DFT results

Crystal & Space group & Case & Functional & Remark & Result & lab value \\
\hline
TaWS4 & - & two-dimensional structure, biaxial strain ε_∥ = +3.6% & DFT-r2SCAN & - & lowest optical phonon frequency at Γ (imaginary shown as negative) 112.5 1/cm & - \\
La2TiFeO6 & P4/mmm, #123 & - & LDA+U & - & D(E) averaged from about 0.2 eV below to about 0.2 eV above E_F 0.204 states/eV per atom; spin polarization near the Fermi level -75.06 %; largest on-site spin moment 3.978 Bohr magnetons & - \\
AlB2-type YB2 & - & -0.75% uniaxial deformation along [1-100] & DFT-PBEsol & - & D(E) averaged from about 0.2 eV below to about 0.2 eV above E_F 0.327 states/eV per atom; Fermi velocity averaged over the Fermi surface 6.096 10⁵ m/s; energy relative to the unstrained structure 0.894 meV atom⁻¹; σ (uniaxial, tension positive) -2.799 GPa & - \\
MoTiCN & Pm, #6 & - & DFT-r2SCAN & - & crystallographic density D_x 6.996 g/cm^3; average nearest-neighbour interatomic distance 2.090 Å; unit-cell parameter a 5.250 Å; cell length b 3.028 Å; cell parameter along the c axis 5.380 Å; angle between the a and c axes of the conventional cell 109.5 ° & - \\
Pd3Ni2Sb2 & Ibam & - & DFT-PBE & - & largest on-site spin moment 0.000 Bohr magnetons & - \\
PtPdSn8 & C222, #21 & -1% uniaxial deformation along [100] & PET-OMat-S (machine-learned potential) & - & V/N 24.8 Å³ per atom & - \\
β-quartz SiO2 & - & -0.5% uniaxial deformation along [0001] & DFT-r2SCAN & - & calculated VBM–CBM gap 6.30 eV & unstrained SiO2 (amorphous, fused silica): band gap 8.9 eV \\
simple cubic Si & - & - & DFT-PBE & doubtful & D(E) averaged from about 0.4 eV below to about 0.4 eV above E_F 0.437 states/eV per atom & - \\
SrNbO3 & Pnma & +2.4% shear strain between [010] and [100] & DFT-PBE & - & D(E) averaged from about 0.4 eV below to about 0.4 eV above E_F 0.271 states/eV per atom; energy relative to the unstrained structure 1.602 meV atom⁻¹; shear stress 1.576 GPa & - \\
ilmenite-type CaSnO3 & - & - & rSCAN & doubtful & harmonic mean of the directional hole effective masses 2.230 m0 & - \\
graphite (C) & P63/mmc, #194 & (0001) biaxial strain, ε = -0.5% & GFN1-xTB (tight binding) & - & energy relative to the unstrained structure 2.035 meV atom⁻¹; average in-plane stress (σ_xx + σ_yy)/2 (tensile > 0) -7.712 GPa & - \\
CdMg5O6 & Cm & - & DFT (LDA) & - & crystallographic density D_x 3.742 g/cm^3; average nearest-neighbour interatomic distance 1.965 Å; unit-cell parameter a 16.96 Å; cell length b 3.243 Å; cell parameter along the c axis 5.643 Å; angle between the a and c axes of the conventional cell 109.3 ° & - \\
TaSi3C2Ge2 & P3m1, #156 & - & GFN1-xTB (tight binding) & - & B_0 68 GPa & - \\
SnGeS2Se2 & - & two-dimensional structure, uniaxial strain of +2% parallel to the shortest primitive vector, no Poisson relaxation & WC & - & energy relative to the unstrained structure 3.037 meV atom⁻¹; 2D uniaxial stress σ (positive in tension) 1.356 N/m & - \\
Be4I5Br3 & P1, #1 & - & r²SCAN+D3(BJ) & - & longest Br–neighbour distance in the first coordination sphere 2.195 Å & - \\
MnNi4 & I4/mmm, #139 & - & PET-OMat-S (machine-learned potential) & - & polycrystalline shear modulus in the Voigt-Reuss-Hill approximation 93.60 GPa; Hill-averaged Young's modulus 221.0 GPa; C11 252.1 GPa; C12 -17.18 GPa; C13 90.76 GPa; C33 225.5 GPa & MnNi4 (alloy, Fm-3m): Young's modulus 191 GPa (nanoindentation) \\
NbW3S8 & Cm & -1% uniaxial strain along [010] & GFN1-xTB (tight binding) & - & V/N 16.5 Å³ per atom & - \\
NaGa4 & I4/mmm, #139 & (001) biaxial strain, ε = -2.4% & MACE-MPA-0 (machine-learned potential) & - & V/N 20.3 Å³ per atom & unstrained NaGa4 (I4/mmm): volume 19.96 Å³/atom (diffraction) \\
As2GaAlN4 & P3m1, #156 & - & DFT-PBE & without LO-TO splitting & highest Γ-point phonon frequency 810 1/cm & - \\
TaMoS4 & Pm, #6 & (001) biaxial strain, ε = +2.4% & PBE+D3(BJ) & - & longest Mo–neighbour distance in the first coordination sphere 2.437 Å; lattice strain perpendicular to the (001) planes -0.883 % & - \\
K2AgGaF6 & Fm-3m, #225 & - & DFT-PBEsol & - & lowest optical phonon frequency at Γ (imaginary shown as negative) -79.69 1/cm & - \\
LaIn3 & Pm-3m, #221 & - & DFT-PBE & doubtful & Fermi velocity averaged over the Fermi surface 6.122 10⁵ m/s & - \\
HfWMo2N4 & P2/m, #10 & (100) biaxial strain, ε = +1.5% & DFT-PBE & - & unit-cell parameter a 4.942 Å; cell length b 2.969 Å; cell parameter along the c axis 5.863 Å; crystallographic density D_x 11.78 g/cm^3; average nearest-neighbour interatomic distance 2.208 Å; minimum first-shell distance around N 2.182 Å & - \\
NbWSn2S8 & Pmm2, #25 & - & PBE+D3(BJ) & - & crystallographic density D_x 5.168 g/cm^3; average nearest-neighbour interatomic distance 2.472 Å; unit-cell parameter a 3.409 Å; cell length b 11.70 Å; cell parameter along the c axis 6.210 Å; average nearest-neighbor distance at the 6-coordinate W site 2.420 Å & - \\